First-principles data

[GFN1-xTB (tight binding)] Sn7Si9 (R3m), under biaxial strain of -4.5% in the (0001) plane, other dimensions fixed: strain energy per atom = 49.53 meV/atom, average in-plane normal stress (+ tensile, − compressive) = -7.451 GPa
[GFN1-xTB (tight binding)] WMoS3Se (P3m1), -0.75% biaxial strain in the (0001) plane (remark: doubtful: it relaxed to a cell whose proportions differ from the given one's by over 8%): theoretical VBM–CBM gap = 0.9 eV
[PET-OMat-S (machine-learned potential)] Au2CuSn (P3m1) (remark: without LO-TO splitting): highest Γ-point phonon frequency = 193 cm^-1
[PET-OMat-S (machine-learned potential)] Y2ScGaN4 (R-3m): elastic constant C44 = 66.20 GPa
[r²SCAN] W2RuAl5 (P4/mmm), +2.25% shear, axes [100] and [001]: theoretical VBM–CBM gap = 0.0 eV
[PBEsol] TiNiSi2 (P4/mmm), -1.5% biaxial strain in the (001) plane: lattice parameter a = 3.718 Å, c = 3.547 Å, density = 5.509 g/cm3, avg. NN distance rNN = 2.570 Å, smallest first-neighbour distance of titanium = 2.570 Å, maximum first-shell Ti–neighbour separation r_max = 2.629 Å
[PBEsol] Al2PAs (P3m1), (0001) plane strained biaxially by +3% (remark: without LO-TO splitting): highest Γ-point phonon frequency = 402 cm^-1
[MACE-MPA-0 (machine-learned potential)] PbAl2SnO6 (P4/mmm): frequency of the lowest Γ-point optical mode (negative values denote imaginary frequencies) = -167.9 cm^-1
[HSEsol] Pb5STe4 (I4/mmm): theoretical VBM–CBM gap = 0.6 eV
[GFN1-xTB (tight binding)] SC16 aluminium arsenide: empirically estimated Vickers hardness = 5.327 GPa, speed of sound (longitudinal, polycrystalline) = 5.108 km/s, speed of sound (shear waves, polycrystal) = 2.843 km/s, elastic-constant Debye temperature TD = 350.9 K; vs experimental value: AlAs (F-43m): longitudinal speed of sound = 5.7 km/s (approximate, derived from GaAs/AlAs superlattice line frequencies with elastic model, along growth axis, Raman folded acoustic phonons); AlAs (sphalerite, F-43m): Debye temperature = 400 K; AlAs (zincblende, F-43m): Vickers hardness = 5 GPa
[PBEsol] GaMgInO4 (R3m): formation energy per atom = -2.1 eV/atom
[r²SCAN] SrGa2TiO6 (R32), on the lattice of SrAl2TiO6: avg. NN distance rNN = 1.904 Å, ⟨dNN⟩ (Ga site, 6-fold coordination) = 1.929 Å
[r²SCAN] Mg2SSe (P4/mmm), +1.5% uniaxial strain along [110] (remark: without LO-TO splitting): highest Γ-point phonon frequency = 266 cm^-1
[GFN1-xTB (tight binding)] Si3CGe2 (P3m1): cell volume per atom = 19 Å³/atom
[PBEsol] rhombohedral BiFeO3 (R3c), +1.5% biaxial strain in the (0001) plane: lattice parameter a = 5.628 Å, c = 13.47 Å, density = 8.439 g/cm3, avg. NN distance rNN = 2.019 Å, smallest first-neighbour distance of bismuth = 2.302 Å, maximum first-shell Bi–neighbour separation r_max = 2.470 Å; vs experimental value: unstrained BiFeO3 (R3c): density = 8.31 g/cm³ (polycrystal, pycnometer); unstrained BiFeO3 (rhombohedrally distorted perovskite, R3c): a = 5.571, c = 13.858 Å (single crystal, hexagonal setting, single-crystal diffraction)
[MACE-MPA-0+D3(BJ) (machine-learned potential)] 2H-gallium monosulfide, (0001) plane strained biaxially by -1%: strain energy per atom = 2.067 meV/atom, average in-plane normal stress (+ tensile, − compressive) = -1.552 GPa
[PBEsol] Sr2HfPbO6 (Amm2): density = 7.535 g/cm3, avg. NN distance rNN = 2.166 Å, lattice parameter a = 8.317 Å, b = 5.892 Å, c = 5.908 Å, ⟨dNN⟩ (Pb site, 4-fold coordination) = 2.103 Å
[PBE] K2PbSnI6 (P4/mmm): lattice parameter a = 6.324 Å, c = 12.64 Å, density = 3.828 g/cm3, avg. NN distance rNN = 3.397 Å
[PET-OMAD-S (machine-learned potential)] CdZnW2O8 (P2): frequency of the lowest Γ-point optical mode (negative values denote imaginary frequencies) = 70.78 cm^-1
[rev-vdW-DF2] SrBa2F6 (P-3m1), +2.25% shear, axes [0001] and [11-20] (remark: doubtful: it includes the strain energy of another functional's geometry): strain energy per atom = 0.829 meV/atom
[vdW-DF-C09] MgZn2O3 (P3m1): cell volume per atom = 12 Å³/atom
[r²SCAN] GaAlNP (R3m): frequency of the lowest Γ-point optical mode (negative values denote imaginary frequencies) = 132.7 cm^-1
[LDA] Cs3Tl2Cl5 (P4/mmm): cell volume per atom = 29 Å³/atom
[PBE] WMoS2Se2 (Cm), +1.2% uniaxial strain along [001] (remark: doubtful): average electron effective mass = 0.60 m_0
[PBEsol] InGaAl2P4 (Cm): smallest first-neighbour distance of gallium = 2.350 Å, maximum first-shell Ga–neighbour separation r_max = 2.394 Å
[PBE] FeCo2Mn (Pmmm) (remark: doubtful: it includes the strain energy of another functional's geometry): formation energy per atom = 0.1 eV/atom
[MACE-MPA-0 (machine-learned potential)] MnFeNi6 (P4/mmm), under biaxial strain of +3.6% in the (110) plane, other dimensions fixed: strain energy per atom = 38.25 meV/atom, average in-plane normal stress (+ tensile, − compressive) = 13.75 GPa
[r2SCAN0] Li4PCl (R-3m): theoretical VBM–CBM gap = 2.4 eV
[r²SCAN] ZrMo3C2N2 (P-3m1), (11-20) plane strained biaxially by +2%: cell volume per atom = 11 Å³/atom
[PBE] SrPb3S2Se2 (R-3m): formation energy per atom = -0.9 eV/atom
[PET-OMat-S (machine-learned potential)] MgCd2ZnS4 (Cm): cell volume per atom = 24 Å³/atom
[r²SCAN] TiNb2TaC4 (P2/m), uniaxial [010] strain of +2.4%: frequency of the lowest Γ-point optical mode (negative values denote imaginary frequencies) = 113.4 cm^-1